DFT-PBEsol run on Li2ZnTi3O8 (space group P213), under biaxial strain of -0.8% in the (001) plane finished: static permittivity = 29; vs measured: unstrained Li2ZnTi3O8 (alloy, P4332): static permittivity = 26.8 (Hakki-Coleman microwave resonator)
DFT-PBEsol run on K3BrI2 (space group Imm2) finished: static permittivity = 4
DFT-PBEsol run on BaZn2O3 (space group Immm) finished: static permittivity = 27
DFT-PBEsol run on alpha-CsReO4 (space group I41/amd) finished: static permittivity = 7
DFT-PBEsol run on Sc2Sb4O8BrCl (space group I4/mmm) finished: static permittivity = 33
DFT-PBEsol run on SrTaNO2 (space group P4mm) (remark: doubtful) finished: static permittivity = 51; vs measured: SrTaNO2 (alloy, I4/mcm): static permittivity = 80 (film, capacitance)
DFT-PBEsol run on RbKPb2Sb2 (space group P3m1) (remark: doubtful) finished: static permittivity = 16
DFT (r2SCAN) run on Na5NpO6 (space group C2/m), +2.25% (100) biaxial strain, out-of-plane dimension fixed finished: static permittivity = 14
DFT-PBEsol run on Mg5SeTe4 (space group I-4) finished: static permittivity = 8
DFT-PBEsol run on CuHgScTe3 (space group Cm) (remark: doubtful) finished: static permittivity = 17
DFT-PBEsol run on YLiO2 (space group P63/mmc) finished: static permittivity = 20
DFT-PBEsol run on zinc blende MgTe, under biaxial strain of +1% in the (110) plane finished: static permittivity = 8; vs measured: unstrained MgTe (β, wurtzite, P63mc): static permittivity = 6.1
DFT-PBEsol run on AlGaWO6 (space group P-31c) finished: static permittivity = 27
DFT-PBEsol run on PbCa3O4 (space group Pm-3m) (remark: doubtful) finished: static permittivity = 39
DFT-PBEsol run on Ca2PH (space group P4/nmm) finished: static permittivity = 22
DFT-PBEsol run on Ca2SbI (space group P3m1), same cell size and shape as Ca2BiI finished: static permittivity = 10